| crystal | space group | case | functional | remark | result | experimental value |
|---|---|---|---|---|---|---|
| zinc-blende CdTe | F-43m | -1% biaxial strain in the (111) plane | CHGNet 0.3.0+D3(BJ) (machine-learned potential) | - | lowest zone-center optical phonon frequency (negative if imaginary) 114.0 cm^-1 | - |
| rhombohedral LiTaO3 (lithium tantalum oxide) | R-3c, no. 167 | uniaxially strained by +2% along [0001] | PBEsol | - | a-axis length 5.154 Å; c lattice constant 13.94 Å; theoretical density 7.330 g/cc; mean nearest-neighbour distance 1.966 Å; shortest Ta–neighbor distance in the first coordination shell 1.986 Å; longest center-to-vertex distance in the Ta coordination polyhedron 1.986 Å | unstrained LiTaO3 (3m, R3c): density 7.45 g/cm³ (single crystal); unstrained LiTaO3 (trigonal, R-3c): a = 5.22, c = 13.763 Å |
| rhombohedral ordered Si0.5Ge0.25Sn0.25 | R3m, no. 160 | - | LDA | - | lowest zone-center optical phonon frequency (negative if imaginary) 61.05 cm^-1 | - |
| Na2LiBiO4 | P-6m2 | - | revPBE | doubtful | D(E) averaged from about 0.2 eV below to about 0.2 eV above EF 0.459 states/eV per atom | - |
| orthorhombic GaAlNAs | Pmm2, no. 25 | - | PET-OMat-S (machine-learned potential) | - | cell volume per atom 16.6 Å3/atom | - |
| InYO3 | P3m1 | on the lattice of LaYO3 | revPBE | - | calculated Eg^dir 0.994 eV | - |
| hcp Zr | - | - | PBEsol | - | a-axis length 3.178 Å; c lattice constant 5.116 Å; theoretical density 6.771 g/cc; mean nearest-neighbour distance 3.148 Å | a = 3.232, c = 5.148 Å (α), density 6.52 g/cm³ (hexagonal, single crystal, 298 K) |
| tetragonal Pd5InAs (palladium indium arsenide) | P4/mmm, no. 123 | - | PET-MAD-S 1.6 (machine-learned potential) | - | cell volume per atom 16.1 Å3/atom | - |
| alpha-Sc | - | +2.25% biaxial strain parallel to (10-10), zero out-of-plane strain | MACE-MPA-0 (machine-learned potential) | without LO-TO splitting | highest-frequency Γ mode without LO–TO splitting 207 cm^-1 | unstrained Sc (P63/mmc): highest zone-centre phonon 230.5 cm⁻¹ (inelastic neutron scattering) |
| Sr2CaTi2O7 | I4mm | +1.5% uniaxial strain along [001] | PBE | - | conduction-band effective mass 0.61 mₑ | - |
| monoclinic ordered Mg0.5Zn0.5O | C2/m, no. 12 | - | MACE-MPA-0 (machine-learned potential) | - | cell volume per atom 9.9 Å3/atom | - |
| orthorhombic AgBiSCl2 | Cmcm, no. 63 | - | r2SCAN+D3(BJ) | - | theoretical density 5.888 g/cc; mean nearest-neighbour distance 2.641 Å; a-axis length 3.987 Å; lattice constant b 13.62 Å; c lattice constant 8.722 Å; average nearest-neighbor distance at the 2-coordinate Ag site 2.443 Å | a = 3.971, b = 13.712, c = 8.824 Å (diffraction, on the paper's own axes) |
| AuZn | P63/mmc | - | PET-OMat-S (machine-learned potential) | without LO-TO splitting | highest-frequency Γ mode without LO–TO splitting 176 cm^-1 | - |
| Pb2HfZrO6 | P4/mmm | - | mBJ | doubtful | hole eff. mass (directional harmonic avg.) 0.595 mₑ | - |
| rhombohedral ordered Sn0.125Si0.875C | R3m, no. 160 | - | PBE | - | hole eff. mass (directional harmonic avg.) 0.620 mₑ | - |
| rock-salt InN | - | lattice parameters set to ZrN values | PBEsol | - | calculated Eg^dir 1.467 eV | unstrained InN (P63mc): band gap 0.7 eV (photoluminescence) |
| orthorhombic CdSb (cadmium antimonide) | Pbca, no. 61 | +1.5% biaxial strain parallel to (001) | LDA | - | strain energy 3.190 meV atom⁻¹; mean in-plane stress σ∥ (positive = tensile) 1.305 GPa | - |
| HfS3 | - | sheet, +0.8% biaxial strain in its plane | HSE06 | - | calculated E_gap 2.03 eV | - |
| cubic BaSnO3 | - | +2.4% biaxial strain parallel to (110) | r2SCAN | - | calculated Eg^dir 1.383 eV | unstrained BaSnO3 (cubic perovskite, Pm-3m): smallest direct gap 3.5 eV (approximate) |
| trigonal HfSi5C6 | P3m1, no. 156 | - | PBE | doubtful | hole eff. mass (directional harmonic avg.) 0.845 mₑ | - |
| tetragonal Fe6CdO8 (iron cadmium oxide) | I4/m, no. 87 | - | PBE+U | - | largest atomic spin magnetic moment 4.170 Bohr magnetons | - |
| rhombohedral ordered In0.5Al0.5GaO3 | R3, no. 146 | uniaxial [1-100] strain of +3%, laterally clamped | PBE | - | calculated E_gap 2.07 eV | - |
| orthorhombic NaInCu2O4 (sodium indium copper oxide) | Amm2, no. 38 | - | PBE+D3 | - | D(E) averaged from about 0.2 eV below to about 0.2 eV above EF 0.232 states/eV per atom | - |
| trigonal BaSrHgAs2 (barium strontium mercury arsenide) | P3m1, no. 156 | - | PBEsol | - | B0 42 GPa | - |